Computed values

Crystal  Symmetry  System  Functional  Atomic volume [Å3/atom]  experiment
hexagonal FeGe  -  -  PET-OMat-S (machine-learned potential)  14.4  FeGe (P213): volume = 12.89 Å³/atom (diffraction)
Sr2TiNbO6  P4/mmm, no. 123  (001)-plane biaxial strain: +1.5%  MACE-MPA-0 (machine-learned potential)  13.2  -
TiPtCo2Si4  Pm, no. 6  pressure: 10 GPa  PET-OMat-S (machine-learned potential)  13.0  -
4H-SiC  -  +0.8% uniaxial strain parallel to [1-100]  Vashishta (force field)  10.3  unstrained SiC (R3m): volume = 10.33 Å³/atom (diffraction)
TiTaSi2  Pmm2, no. 25  -  DFT-PBE  15.3  -
wurtzite InP  -  -  SevenNet-l3i5 (machine-learned potential)  26.5  InP (F-43m): volume = 25.27 Å³/atom (diffraction)
Zr6FeTe2  P-62m, no. 189  -  MACE-MPA-0 (machine-learned potential)  21.2  -
Ag2FBr  R-3m, no. 166  -  PET-MAD-S 1.6 (machine-learned potential)  18.8  -
Ba2LaCu2TlO7  Pmm2, no. 25  -0.5% uniaxial strain parallel to [001]  DFT-PBEsol  14.6  -
InAl2F9  P4/mmm, no. 123  -  DFT (LDA)  13.7  -
YSc4InN6  Amm2, no. 38  (001)-plane biaxial strain: +2.4%  MACE-MPA-0 (machine-learned potential)  14.6  -
Cs2YAsSe  P-6m2, no. 187  (0001)-plane biaxial strain: -1%  DFT (LDA)  38.9  -
NaLaZr2O6  Imm2, no. 44  +1% uniaxial strain parallel to [010]  DFT-PBEsol  13.4  -
NbTiMo2  Fm-3m  -  PET-MAD-S 1.6 (machine-learned potential)  16.5  -
Lu2TaNbO8  P2, no. 3  -  MACE-MPA-0+D3(BJ) (machine-learned potential)  11.8  -
Yb2RbTlS2Se2  R3m, no. 160  (0001)-plane biaxial strain: -1.2%  PET-OMat-S (machine-learned potential)  27.3  -